According to DFT (PBEsol), NbTiN2 (R3m) (remark: doubtful) has a Drude plasma energy (along c) of 4.732 eV. As measured, Ti0.5Nb0.5N (alloy, Fm-3m) has a plasma energy of 8.67 eV (film, ellipsometry).
At the DFT (PBE) level, MnAu2 (I4/mmm) (at 10 GPa) shows a Drude plasma energy (along c) of 6.235 eV, a resistivity times mean free path, ρλ (mean over directions) of 11.49 10⁻¹⁶ Ω m², a resistivity times mean free path, ρλ (in the basal plane) of 10.69 10⁻¹⁶ Ω m² and a resistivity times mean free path, ρλ (along c) of 13.50 10⁻¹⁶ Ω m².